Formula, Space group, Case, Functional, Remark, Result, experiment
Cu3AlGa2Te6, Cm, Cm order with 33% unlike pairs, r2SCAN meta-GGA, -, density of states within about 0.4 eV of the Fermi energy 0.272 states/eV per atom; ΔE relative to the P31m configuration 9.104 meV/atom, -
HfVS4, #164, -, MS-B86bl, doubtful: it includes the strain energy of another functional's geometry, E_form -1.1 eV atom⁻¹, -
Ni5Sn, R32, spins ferromagnetic, DFT (PBEsol), -, net magnetic moment μ 0.0 μB per atom, -
BaMgF4, #63, +1% [010] uniaxial strain, r2SCAN meta-GGA, -, calculated minimum direct energy gap 8.140 eV, unstrained BaMgF4 (Cmc21): optical gap = 9.5 eV (absorption onset from transmission and excitation spectra)
Hf3GeO, Cmcm, +1.2% uniaxial strain along [100], DFT (PBEsol), -, density of states within about 0.2 eV of the Fermi energy 0.331 states/eV per atom; strain energy 1.214 meV/atom; σ_uniaxial (tensile > 0) 2.027 GPa, -
Sc2TeSe, P4/mmm, -, r2SCAN meta-GGA, -, "single-crystal elastic constant C13 22.01 GPa; single-crystal elastic constant C33 183.5 GPa; single-crystal elastic constant C44 19.47 GPa; Poisson's ratio (Voigt–Reuss–Hill average) 0.293; speed of sound (longitudinal, polycrystalline) 4.823 km/s; transverse acoustic velocity vT in polycrystalline form 2.610 km/s", -
NiAs-type TiSe, -, pressure: 3 GPa, DFT-LDA, -, volume 16 Å³/atom, TiSe (P63/mmc) at ambient pressure: volume = 17.06 Å³/atom (diffraction)
Ca2HfTiO6, #87, pressure: 6 GPa, HSE06 hybrid DFT, -, calculated energy gap 4.7 eV, -